Computed values

- Pt₈Ga₃Ge (Pm, no. 6): r²SCAN V/N 15.0 A^3/atom
- phenakite-type Be₂GeO₄: r²SCAN shifted to the HSE06 gap ordinary index no at 589 nm (E ⊥ c) 1.70, refractive index n in the crystallographic c direction at λ = 589 nm 1.71; vs expt.: refractive index 1.72 (powder, at 589 nm, in the basal plane, grain immersion in white light)
- Ba3NpS6 (R-3c): r²SCAN+rVV10 ab-plane effective electron mass 3.3 mₑ, electron m* (∥ c) 2.9 mₑ
- LaRuC2 (Amm2): r²SCAN imaginary part of the dielectric constant due to interband transitions at 0.5 eV 1.4, imaginary part of the dielectric constant due to interband transitions at 0.75 eV 3.9, imaginary part of the dielectric constant due to interband transitions at 1 eV 15, imaginary part of the dielectric constant due to interband transitions at 1.25 eV 18, imaginary part of the dielectric constant due to interband transitions at 1.5 eV 20, imaginary part of the dielectric constant due to interband transitions at 2 eV 15
- Sc₃Hf₄ (P6₃/m, no. 176): r²SCAN DOS at the Fermi level (SOC included) 1.06 per eV per atom, binding energy per atom relative to free atoms (SOC included) 5.15 eV per atom
- Cs₃LiI₄ (Cmcm, no. 63): r²SCAN+rVV10 electron occupation of the 5p subshell per cesium atom 6.0, occupied Cs 5p band centre relative to the VBM -7.02 eV, electron occupation of the 5p subshell per iodine atom 5.7, occupied I 5p band centre relative to the VBM -0.59 eV
- gamma-NaAsSe2 (Pc): r²SCAN+rVV10 electron occupation of the 4s subshell per arsenic atom 1.8, occupied As 4s band centre relative to the VBM -10.25 eV, electron occupation of the 4p subshell per arsenic atom 2.8, electron occupation of the 4p subshell per selenium atom 4.6, occupied Se 4p band centre relative to the VBM -1.97 eV
- SrEuH₂Br₂ (P4mm, no. 99): r²SCAN site-projected magnetic moment of Eu 6.74 μ_B